Calculated properties

When tetragonal Sn3Ge2C (I-4m2, tetragonal) (+2% uniaxial strain along [001]) is calculated with HSE12s, the volume is 24.0 Å^3/atom.

We ran DFT-r2SCAN on orthorhombic Pt2V (Cmcm, orthorhombic) and found that its volume is 14.5 Å^3/atom. When Pt2V (Immm) is measured, the volume is 14.39 Å³/atom (diffraction).

When rhombohedral ZnCd3S3Te (R3m, rhombohedral) is calculated with r2SCAN+rVV10, the volume is 25.6 Å^3/atom.

We ran DFT (LDA) on tetragonal NbBa2S2Se2 (I4/mmm, tetragonal) and found that its volume is 25.8 Å^3/atom.

When cubic CaMg3 (Pm-3m, cubic) is calculated with PET-OMAD-S (machine-learned potential), the volume is 26.4 Å^3/atom.

When trigonal Al2W3Ti3C4 (P3m1, trigonal) is calculated with PET-MAD-S 1.6 (machine-learned potential), the volume is 12.3 Å^3/atom.

We ran Hartree-Fock+SOC on orthorhombic Bi2Sr4Rb3KAs2 (Imm2, orthorhombic) and found that its volume is 48.7 Å^3/atom.

When orthorhombic ordered Ge1.5Si1.5C (Pmm2, orthorhombic) is calculated with DFT-PBEsol, the volume is 15.7 Å^3/atom.

We ran BEEF-vdW on trigonal ordered Si0.5Ge0.5 (P-3m1, trigonal) and found that its volume is 22.1 Å^3/atom.

We ran PET-OMAD-S (machine-learned potential) on orthorhombic VGaO4 (Cmcm, orthorhombic) and found that its volume is 11.5 Å^3/atom.

We ran r2SCAN+SOC on tetragonal PtSr2H4 (I4/mmm, tetragonal) and found that its volume is 14.7 Å^3/atom.

When Ga4AlP4As (I-4m2) is calculated with DFT-r2SCAN, the volume is 20.8 Å^3/atom.

We ran rigid-ion Morse (force field) on cubic Zn3CaO4 (P-43m, cubic) and found that its volume is 13.1 Å^3/atom.

We ran DFT-PBEsol on orthorhombic Ni2LaAsN (Cmcm, orthorhombic) and found that its volume is 14.2 Å^3/atom.

When tetragonal AlAgSe2 (P-4m2, tetragonal) (-1.5% biaxial strain in the (001) plane) is calculated with PET-OMAD-S (machine-learned potential), the volume is 23.8 Å^3/atom. Measurements on unstrained AlAgSe2 (I-42d) find a volume of 23.83 Å³/atom (diffraction).

When monoclinic Li2ThSr2S5 (C2/m, monoclinic) is calculated with r2SCAN+SOC, the volume is 23.3 Å^3/atom.